Calculated properties

chalcopyrite ZnSiAs2(110) surface, 4.0 Å film by PBEsol -> conduction band minimum below the vacuum level 4.4 eV
monoclinic GaAlO3 [C2/m], (100) surface, 11.8 Å film by PBEsol -> surface energy 0.6 J/m^2
PbBrI [R3m, no. 160] by HSE06@PBE -> computed bandgap energy 3.1 eV
Si6Ge5C [C2, no. 5] by vdW-DF-C09 (remark: doubtful: it includes the strain energy of another functional's geometry) -> mixing energy relative to SiGe and SiC in the Imm2 structure 48.72 meV atom⁻¹
B2NP [R3m, no. 160] by LAK (remark: doubtful: it includes the strain energy of another functional's geometry) -> ΔE_f -0.3 eV/atom
In(110) surface [Im-3m, no. 229], 8.1 Å film by MACE-MPA-0 (machine-learned potential) -> surface energy 0.3 J/m^2 [experiment: In (phase not stated): mean surface energy 0.674 J/m² (high temperature, printed temperature unit doubtful)]
ordered Ba0.5Sr0.5Ti0.5Zr0.5O3 [Pmmm, no. 47] by PBE -> hole eff. mass (directional harmonic avg.) 1.276 m_0
Sb4S3SeTe2, neutral Te vacancy (6-fold site) in a sheet, 20-atom cell by HSEsol (remark: doubtful) -> largest on-site spin moment 0.079 μ_B
zinc-blende BP [F-43m], (110) surface, 20.8 Å film by PBEsol -> nearest-neighbor distance averaged over all atoms 1.943 Å, film thickness t from the outermost nuclear positions 19.47 Å, minimum distance between any two atoms 1.890 Å
NiAs-type PdTe, neutral Pd interstitial (Pd_i), 32-atom cell, Pd-rich by r2SCAN (remark: doubtful: it includes the strain energy of another functional's geometry) -> defect formation enthalpy ΔH_f 0.9 eV
ordered Sn0.25Ge0.5Si0.25O2 [Pm, no. 6] by PBE -> hole eff. mass (directional harmonic avg.) 1.421 m_0, arithmetic mean of the Voigt and Reuss shear moduli 121.5 GPa, isotropic Young's modulus in the Voigt–Reuss–Hill (VRH) scheme 305.8 GPa, highest zone-center phonon frequency of the computed cell 813.9 cm-1, polycrystalline Poisson's ratio ν (Hill average) 0.258, v_L (polycrystal) 7.998 km/s
Mg2SnO4 [Pbam, no. 55] by PBEsol -> lattice parameter along the a axis 5.167 Å, b 9.826 Å, c lattice constant 3.076 Å, crystallographic density D_x 4.919 g/cm³, nearest-neighbor distance averaged over all atoms 2.035 Å, minimum distance between any two atoms 2.007 Å [experiment: Mg2SnO4 (Fd-3m): density 4.74 g/cm³]
ordered ZrSeTe0.75S0.25, nanosheet by PBE -> ΔE_f -1.2 eV/atom
Co2AlSi2 [P-3m1] by PBEsol -> DOS within ~0.2 eV of E_F 0.305 states/eV per atom
fcc Ni by PBE -> cell volume per atom 11 A^3/atom [experiment: volume 10.94 Å³/atom (diffraction)]
Ti2Nb2CN3 [I4/mmm, no. 139], W at the Nb position (W_Nb), 1 in 8 by PBEsol -> DOS within ~0.4 eV of E_F 0.443 states/eV per atom
rutile MgF2(001) surface, 7.6 Å film by HSE06+D3(BJ) -> conduction band minimum below the vacuum level 1.5 eV
rock-salt PbSe [Fm-3m, no. 225] by LDA -> computed widest DOS gap near the Fermi level E_F 0.313 eV, computed E_LUMO − E_HOMO 0.313 eV [experiment: band gap 0.26 eV (halite, 298 K)]
ordered MoSeTe0.25S0.75 [Cm, no. 8], neutral S-on-Se antisite defect (S_Se) (site 3 of 4), 24-atom cell, from the pure elements by PBE+D3(BJ) -> defect formation enthalpy ΔH_f -0.5 eV
TiSiO4 [I41md, no. 109] by rigid-ion Morse (force field) -> highest zone-center phonon frequency of the computed cell 982.6 cm-1
θ-Al2Cu [I4/mcm] by PBE -> DOS within ~0.4 eV of E_F 0.340 states/eV per atom
MoReS4 [Pm, no. 6], nanosheet, 2 layers by PBE+D3(BJ) -> nearest-neighbor distance averaged over all atoms 2.386 Å, height difference Δz between the highest and lowest atoms 9.316 Å, average spacing between adjacent layers 6.025 Å
In4Al2AsSb5 [P3m1, no. 156], Se at the Sb position (Se_Sb) (site 1 of 5), 1 in 15 by PBE -> computed E_LUMO − E_HOMO 0.000 eV
BiTeI [P3m1, no. 156] by r²SCAN+rVV10 -> cell volume per atom 39 A^3/atom
NaInW2O8 [P2, no. 3], neutral O monovacancy (V_O) (site 4 of 4), 24-atom cell by r2SCAN -> computed widest DOS gap near the Fermi level E_F 2.243 eV, computed E_LUMO − E_HOMO 2.243 eV
In3NPSb(11-20) surface [P3m1, no. 156], 6.1 Å film by PBEsol (remark: doubtful: the gap is so narrow that the bands may be crossed or inverted) -> computed E_g (direct) 0.503 eV
ordered NbWS2.5Se1.5 [P3m1, no. 156] by GFN1-xTB (tight binding) -> DOS within ~0.4 eV of E_F 0.558 states/eV per atom
LiMgN [P42/mmc, no. 131] by HSE06@PBE -> computed E_g (direct) 3.294 eV [experiment: LiMgN (alloy, Fm-3m): band gap 3.3 eV]
BaLa2HfO6(001) surface [P21/c, no. 14], 8.7 Å film by SevenNet-l3i5+D3(BJ) (machine-learned potential) -> surface energy 1.1 J/m^2
ordered Sn1.5Si1.5N4 [Pm, no. 6] by PBEsol -> cell volume per atom 13 A^3/atom
FeN, thin film exposing the (110) face, about 9 Å thick, with Mn for the outermost Fe by LDA -> workfunction 5.4 eV
LaYTa2O8 [P2] by PBE -> average distance from Y to its 8 nearest neighbors 2.433 Å, average distance from La to its 8 nearest neighbors 2.501 Å